Task: estimate the PBEsol result for ScBaO₂I(100) (space group Cmcm, No. 63) (12.1 Å thick layer).
Answer: calculated smallest valence-to-conduction band gap at the same k-point 1.794 eV

Q: What does PBEsol give for Ru₉Nb₂Ta(0001) (space group P3̄m1, No. 164) (13.3 Å thick layer)?
A: The nearest-neighbor distance averaged over all atoms is 2.641 Å, the vertical distance between the film's topmost and bottommost nuclei is 10.99 Å and the shortest nearest-neighbor distance is 2.593 Å.

Task: estimate the PBEsol result for Mo₃TiN₂ (space group Imm2, No. 44).
Answer: volume 12 A^3/atom

Q: What does SevenNet-l3i5 (machine-learned potential) give for ferroelectric NbLiO₃ (space group R3c, No. 161)?
A: The volume is 11 A^3/atom.
Experimentally, it has a volume of 10.55 Å³/atom (diffraction).

Task: estimate the MACE-MPA-0 (machine-learned potential) result for Ba2GeSe2TeS (space group Pm).
Answer: maximum zone-centre vibrational frequency of the computational cell 338.6 cm^-1

Task: estimate the PW91 result for D0c AlPt₃(101) (8.9 Å thick layer) (remark: doubtful: it includes the strain energy of another functional's geometry).
Answer: γ_surf 1.6 J m-2

Q: What does MACE-MPA-0 (machine-learned potential) give for Fe3NiB4 (space group Pmn21)?
A: The formation energy from the elements is -0.3 eV atom⁻¹.

Task: estimate the MACE-MPA-0 (machine-learned potential) result for Sr₃LiSbO₆ (space group R3̄c, No. 167).
Answer: formation energy from the elements -2.5 eV atom⁻¹

Task: estimate the PBE result for Ti₃Mg₂O₈(100) (space group C2/m, No. 12) (4.9 Å thick layer).
Answer: E_vac − E_CBM 2.6 eV

Q: What does r2SCAN give for InGaN2 (space group P-4m2)?
A: The Hill shear modulus is 77.22 GPa, the VRH-averaged elastic modulus E is 200.3 GPa, the mixing enthalpy with respect to F4̄3m InN and F4̄3m GaN is 51.95 meV atom⁻¹, the Poisson's ratio (Voigt–Reuss–Hill average) is 0.297, the polycrystalline longitudinal sound velocity is 6.366 km s⁻¹ and the shear sound speed (polycrystalline) is 3.420 km s⁻¹.

Q: What does LDA give for Fe₃Mn₃SbP₂ (space group P6̄, No. 174)?
A: The net spin moment is 1.4 μ_B/atom.

Task: estimate the r2SCAN result for a Ga-on-Cd substitution in ZnHgCdTe₃ (space group P3m1, No. 156) (1-in-4 replacement).
Answer: cell parameter a 4.523 Å, cell parameter along the c axis 11.18 Å, average bond length at the dopant site (4 nearest neighbors) 2.744 Å and lattice volume change on a per-atom basis -0.163 %

Task: estimate the LDA result for a Se-on-S substitution in ordered Ta₀.₅Nb₀.₅S₄ (space group P422, No. 89) (with 6.25% selenium).
Answer: density of states within about 0.4 eV of the Fermi energy 0.243 states/eV per atom

Task: estimate the r2SCAN result for Ti3Co (space group Pm-3m) (remark: doubtful: it includes the strain energy of another functional's geometry).
Answer: formation energy from the elements 0.1 eV atom⁻¹

Q: What does HSE06@PBE give for PbSnMg₂O₄ (space group I4mm, No. 107)?
A: The calculated bandgap energy is 2.0 eV.

Q: What does LDA give for a sheet of SnGeS2 (space group Pmc21) (2 layers)?
A: The calculated bandgap energy is 0.8 eV.

Task: estimate the rev-vdW-DF2 result for PdNb2S6 (space group C2/m).
Answer: volume 19 A^3/atom

Task: estimate the PBEsol+D3 result for ordered In₀.₈Al₀.₂As₀.₄P₀.₄Sb₀.₂ (space group C2, No. 5).
Answer: formation energy from the elements -0.2 eV atom⁻¹

Task: estimate the PBEsol result for KNaVF6 (space group F-43m) (remark: doubtful).
Answer: density of states within about 0.4 eV of the Fermi energy 0.424 states/eV per atom and spin polarization near the Fermi level 99.93 %

Q: What does WC give for the (001) surface of rock-salt HfN (space group Fm-3m) (9.0 Å film) (remark: doubtful: it includes the strain energy of another functional's geometry)?
A: The γ_surf is 1.7 J m-2.

Q: What does PBEsol+D3(BJ) give for a two-dimensional structure of ordered In₀.₅Ga₀.₅Se (space group R3m, No. 160) (2-layer-thick film) (remark: doubtful)?
A: The E_vac − E_CBM is 4.8 eV.

Task: estimate the LDA result for a neutral Hg vacancy defect in HgCdPI (space group Pmm2, No. 25) (32-atom supercell).
Answer: calculated maximum bandgap in the neighbourhood of the Fermi energy 0.515 eV and calculated gap between the highest occupied and lowest unoccupied levels 0.054 eV

Q: What does PET-OMat-S+D3(BJ) (machine-learned potential) give for Ga₅InSe₆ (space group Cm, No. 8)?
A: The minimum optical phonon frequency ω_min at the Γ point (imaginary modes negative) is 47.42 cm^-1.

Q: What does PBEsol give for vacancy-ordered double perovskite SnCs₂Cl₆?
A: The mean high-frequency relative permittivity is 2.974, the mean long-wavelength refractive index is 1.725 and the ne − no is 0.000.
As measured, it has a refractive index of 1.672 (cubic, at 589 nm).

Task: estimate the PBE result for a Cd-on-Al substitution (next to 4 P) in ordered Ga₀.₅Al₀.₅P₀.₇₅As₀.₂₅ (space group Amm2, No. 38) (with 25% cadmium).
Answer: calculated maximum bandgap in the neighbourhood of the Fermi energy 1.037 eV and calculated gap between the highest occupied and lowest unoccupied levels 0.000 eV

Q: What does PBEsol give for ordered Hf₀.₅Ti₀.₅GeSi (space group C2, No. 5) (remark: doubtful: it includes the strain energy of another functional's geometry)?
A: The formation energy from the elements is -0.5 eV atom⁻¹.

Task: estimate the PBEsol result for a two-dimensional structure of Ge₄H (remark: doubtful: the gap is so narrow that the bands may be crossed or inverted).
Answer: calculated bandgap energy 0.0 eV

Task: estimate the PBE result for ordered Ga₀.₂₅Al₀.₇₅P₀.₂₅Sb₀.₇₅ (space group Amm2, No. 38).
Answer: cell parameter a 4.271 Å, unit-cell parameter b 8.552 Å, cell parameter along the c axis 12.07 Å, density 4.119 g/cm^3, nearest-neighbor distance averaged over all atoms 2.545 Å and average nearest-neighbor distance around Sb (CN = 4) 2.665 Å

Q: What does SevenNet-l3i5+D3(BJ) (machine-learned potential) give for Zn₂PI (space group R3m, No. 160)?
A: The incompressibility is 41 GPa.

Task: estimate the LDA result for a two-dimensional structure of SnTaSe₄ (space group P2/m, No. 10) (3-layer-thick film).
Answer: density of states within about 0.2 eV of the Fermi energy 0.417 states/eV per atom

Q: What does PBE give for a H-on-O substitution in α-Al₂O₃ (1-in-24 replacement)?
A: The M_tot per cell is 1 μB and the highest spin moment of any atom is 0.059 μB.

Q: What does MACE-MPA-0+D3(BJ) (machine-learned potential) give for Sc5InN6 (space group C2/m)?
A: The minimum optical phonon frequency ω_min at the Γ point (imaginary modes negative) is 128.7 cm^-1.